First-principles data

SmVSb3 (Pbcm), no spin | DFT-r2SCAN | average volume per atom: 24.4 Å^3/atom
angelellite (Fe₄O₃(AsO₄)₂) (P-1, No. 2) | r2SCANh | average volume per atom: 11.1 Å^3/atom [experimental value: volume 11.08 Å³/atom (diffraction)]
BaMg₂(PO₄)₂ (P-3, No. 147) | DFT-r2SCAN | average volume per atom: 15.3 Å^3/atom
MnGa₂ (P4/mmm, No. 123) | DFT-r2SCAN | average volume per atom: 16.0 Å^3/atom
Li₂Mg₃Si₂ (R3m, No. 160) | DFT-r2SCAN | average volume per atom: 18.3 Å^3/atom
Tm11Ir4In9 (Cmmm) | DFT-r2SCAN | average volume per atom: 23.2 Å^3/atom
BaVSi2O7 (Cmcm) | r2SCAN+U | average volume per atom: 13.2 Å^3/atom
Ba₂SiSe₄ (P2₁/m, No. 11) | r2SCAN+rVV10 | average volume per atom: 30.0 Å^3/atom